| Crystal | Space group | System | Functional | Remark | Computed energy gap [eV] | measured |
|---|---|---|---|---|---|---|
| CmCl3 | P63/m, hexagonal | (0001)-oriented surface, 4.1 Å thick film | HISS | - | 6.9 | - |
| MgHf2Ir3 | P4/mmm | (101) surface, 6.0 Å film | DFT (PBEsol) | - | 0.0 | - |
| Na2AlScTe4 | P2/m, monoclinic | - | B3PW91 | - | 1.0 | - |
| Li2PbGeS2Se2 | P2 | - | HSE06 hybrid DFT | - | 2.6 | - |
| Pb2RuBiO6 | - | (001) film, about 8 Å thick (on the ordered crystal's own axes) | DFT (PBEsol) | not the ground state | 0.0 | - |
| RbH2OF | Pnma, orthorhombic | (010)-oriented surface, 6.2 Å thick film | HSE06 hybrid DFT | - | 6.8 | - |
| Ba4Rh2AuZn | P-6m2, hexagonal | - | HISS | - | 0.0 | - |
| HfZrMoZn | F-43m, cubic | (110)-oriented surface, 4.7 Å thick film | HSE06 hybrid DFT | - | 0.0 | - |
| NiCu3 | P4/mmm, tetragonal | (110)-oriented surface, 3.5 Å thick film | mBEEF | - | 0.0 | bulk Cu0.75Ni0.25 (alloy, Fm-3m): band gap = 0 eV (metallic, no gap) |
| Ta10AlZn | C2/m, monoclinic | - | DFT (PBEsol) | - | 0.0 | - |
| BaCu8P4 | P-1, triclinic | (100)-oriented surface, 5.0 Å thick film | HSE06 hybrid DFT | - | 0.0 | - |
| Sr3PdSn3Bi2 | - | (10-10) film, about 14 Å thick (on the ordered crystal's own axes), with Ba for the outermost Sr | HSE06 hybrid DFT | - | 0.0 | - |
| CoCuSn2 | P-6m2, hexagonal | (11-20)-oriented surface, 4.0 Å thick film | HSE12s | - | 0.0 | - |
| CaSnSeO6 | P312 | - | GW (G₀W₀@HSE06) | - | 5.2 | - |
| Ti3CoPd2 | P4/mmm, tetragonal | (101)-oriented surface, 10.8 Å thick film | DFT (PBEsol) | - | 0.0 | - |
| Y3Ga2Ge2 | C2/m, monoclinic | - | HSEsol | - | 0.0 | - |
| FeIr2Pt | I-4m2, tetragonal | - | HISS | - | 0.0 | - |
| RuCoCu | P-3m1 | (10-10) surface, 6.7 Å film | HSE06 hybrid DFT | - | 0.0 | - |
| NaLiMnBr2Cl2 | Pm | - | DFT (PBEsol) | - | 1.7 | - |
| CdGeN2 | I-42d, tetragonal | (110)-oriented surface, 8.6 Å thick film | DFT (PBEsol) | - | 0.9 | - |
| Ag4In5 | C2/m | (100) surface, 5.0 Å film | HSE06 hybrid DFT | - | 0.0 | - |
| ordered WGe0.5Si1.5 | P21/m, monoclinic | (010)-oriented surface, 9.1 Å thick film | HSE03+SOC | - | 0.0 | - |
| LiCaCoH6 | - | (110) slab, thickness ≈ 9 Å | HSE06 hybrid DFT | - | 4.3 | - |
| Pt4ZnCd2Al | Fmm2, orthorhombic | - | r2SCAN meta-GGA | - | 0.0 | - |
| SnTe5 | - | (100) slab, thickness ≈ 11 Å, Se substituted for the outermost Te | HSE06 hybrid DFT | - | 0.0 | - |
| Y2GaTe | Cmcm, orthorhombic | (001)-oriented surface, 10.3 Å thick film | HISS | - | 0.0 | - |
| Ga2PBi | I-42d | (110) surface, 10.4 Å film | HISS | - | 1.3 | - |
| Pb2CdHgSn4Se8 | P2/m | - | WC | - | 0.0 | - |
| Fe | Fm-3m, cubic | (001)-oriented surface, 10.2 Å thick film | DFT (PBEsol) | - | 0.0 | bulk Fe (Im-3m): band gap = 0 eV (a metal, no gap) |
| TiCu2 | Cmcm, orthorhombic | (010)-oriented surface, 6.8 Å thick film | r2SCAN meta-GGA | - | 0.0 | - |
| ScIBr | P21/m | - | mBEEF | - | 0.0 | - |
| PdCu4 | C2/m, monoclinic | (010)-oriented surface, 5.5 Å thick film | HSE06 hybrid DFT | - | 0.0 | - |